CaB2TiO6 (R-3c) by HSE06 hybrid DFT → computed lowest direct band-gap energy E_dir 5.039 eV
CsInTe2 (I-4m2) by DFT (PBEsol) → volume per atom 38.8 Å³ per atom [observed: CsInTe2 (C2/c): volume 42.56 Å³/atom (293 K, diffraction)]
Zr3GaN (Cmcm) by DFT (PBEsol) → volume per atom 16.7 Å³ per atom
AgCuAsO4 (I-4) by r²SCAN-L → largest atomic spin magnetic moment 0.599 μB